Calculated properties

* beta-cristobalite SiO2 (I-42d, tetragonal), Ir-on-Si substitution, 25% Ir: DFT (LDA) (remark: doubtful) calculated largest spacing between adjacent energy levels near the Fermi level 1.446 eV; vs observed: SiO2 (P3221): optical gap = 8.5 eV (the onset of absorption, not the exciton's peak, at 80 K, by optical absorption, on a single crystal)
* ordered Mg0.125Zn0.875O (Cm, monoclinic), neutral Zn vacancy (site 6 of 7), 32-atom cell, from the pure elements: DFT (PBEsol) formation energy 5.55 eV
* Sc4GeN3 (P63/mmc), In substituting for Ge, 1 in 6: DFT (PBEsol) electronic density of states near the Fermi level (within about 0.4 eV) 0.196 states/eV per atom
* CoNiCuSi (F-43m): DFT (PBEsol) electronic density of states near the Fermi level (within about 0.4 eV) 0.616 states/eV per atom, largest on-site spin moment 0.000 μB